Computed values

monoclinic B3N2As [Cm] by rev-vdW-DF2 => vt (polycrystal) 4.835 km s⁻¹, θD^el 728.8 K
zinc blende ZnO by rev-vdW-DF2 => vt (polycrystal) 2.642 km s⁻¹, θD^el 386.0 K [observed: ZnO (P63mc): transverse speed of sound = 2.84 km/s (Voigt-Reuss-Hill average of measured elastic constants); ZnO (wurtzite, P63mc): Debye temperature = 400 K (300 K)]
orthorhombic Ni5PtFeMn [Immm] by MACE-MPA-0 (machine-learned potential) => vt (polycrystal) 3.073 km s⁻¹, θD^el 446.0 K
InAl2P2Sb [P3m1] by PBE => vt (polycrystal) 2.966 km s⁻¹, θD^el 333.4 K
orthorhombic NiSi [Pmmn] by optB88-vdW => vt (polycrystal) 2.996 km s⁻¹, θD^el 437.7 K [observed: NiSi (Pnma): Debye temperature = 497 K (single crystal, calorimetric, T^3 term of the low-temperature specific heat)]
HfTaN [Pmn21], Pmn21 order with 42% unlike pairs by MACE-MPA-0 (machine-learned potential) => vt (polycrystal) 2.600 km s⁻¹, θD^el 355.4 K
cubic Cu [Fm-3m] by PBE+D3 => vt (polycrystal) 2.633 km s⁻¹, θD^el 389.9 K [observed: transverse speed of sound = 2.325 km/s (polycrystal, 295 K), Debye temperature = 315 K (3-layer polytype, calorimetric, fitted where Cm = half of 3R)]
tetragonal GaInP2 [P-4m2] by PBE => vt (polycrystal) 2.997 km s⁻¹, θD^el 345.8 K
ZrSi2-type HfSi2 by PBEsol => vt (polycrystal) 3.535 km s⁻¹, θD^el 462.6 K
orthorhombic Zn3CdSeTe3 [Pmm2] by RPBE => vt (polycrystal) 1.895 km s⁻¹, θD^el 198.7 K
HfGeO4 [Cmmm] by PBEsol => vt (polycrystal) 3.825 km s⁻¹, θD^el 570.2 K
tetragonal MnNaAs [P4/nmm] by PBEsol => vt (polycrystal) 2.551 km s⁻¹, θD^el 314.8 K
monoclinic Al3Cu [C2/m] by PBEsol => vt (polycrystal) 3.151 km s⁻¹, θD^el 428.5 K
SnGe [F-43m] by r2SCAN => vt (polycrystal) 2.555 km s⁻¹, θD^el 275.0 K
trigonal Al3GaIn2Sb6 [P3m1] by r2SCAN => vt (polycrystal) 2.400 km s⁻¹, θD^el 252.4 K
Fe2Ni [Cmcm] by SevenNet-l3i5 (machine-learned potential) => vt (polycrystal) 2.172 km s⁻¹, θD^el 323.8 K [observed: Fe2Ni (alloy, Fm-3m): Debye temperature = 372.7 K (from elastic constants, from ultrasonic elastic constants at 298 K)]
CuAu-I ordered GaInAs2 by PBE => vt (polycrystal) 2.433 km s⁻¹, θD^el 269.8 K
trigonal B3AlN2P2 [P3m1] by PBEsol => vt (polycrystal) 6.528 km s⁻¹, θD^el 1001 K
trigonal Al3PAs2 [P3m1] by PBEsol => vt (polycrystal) 3.555 km s⁻¹, θD^el 419.9 K
In2AlSb3 [Imm2] by r2SCAN => vt (polycrystal) 2.220 km s⁻¹, θD^el 229.0 K
hexagonal HfN [P6_3/mmc] by PBEsol => vt (polycrystal) 3.567 km s⁻¹, θD^el 522.8 K [observed: HfN (Fm-3m): Debye temperature = 421 K (calorimetric)]
tetragonal ZrHfN2 [P4/mmm], P4/mmm order with 22% unlike pairs by PET-OMat-S (machine-learned potential) => vt (polycrystal) 3.557 km s⁻¹, θD^el 516.5 K
orthorhombic Mo3Nb [Cmmm] by PBEsol => vt (polycrystal) 3.312 km s⁻¹, θD^el 439.5 K
orthorhombic AuLiO [Cmme] by PBEsol => vt (polycrystal) 1.118 km s⁻¹, θD^el 155.3 K